Calculated properties

formula; symmetry; method; result; expt.
defect stannite ZnGa₂Se₄; -; r2SCAN; ion-clamped dielectric constant (r²SCAN) 6.84; -
vacancy-ordered double perovskite K₂TiCl₆; -; r2SCAN+rVV10; magnetization M 0.0 μ_B/atom; -
wurtzite-derived Zn₂PN₃; -; DD-r2SCANH with spin-orbit coupling; computed Eg 4.8 eV; band gap 3.7 eV (powder, diffuse reflectance)
vacancy-ordered double perovskite Rb₂HfBr₆; -; HSE06; computed Eg 4.3 eV; -
RhBi; Pnma; r2SCAN; "ρ_calc 12.33 g/cm³; energy above the lowest-energy combination of other phases -26 meV atom⁻¹; cohesive energy 4.05 eV/atom; density of states at the Fermi energy 0.55 per eV per atom"; RhBi (P63/mmc): density 12.5 g/cm³ (powder, 293 K, annealed at 250 C, immersion in CCl4)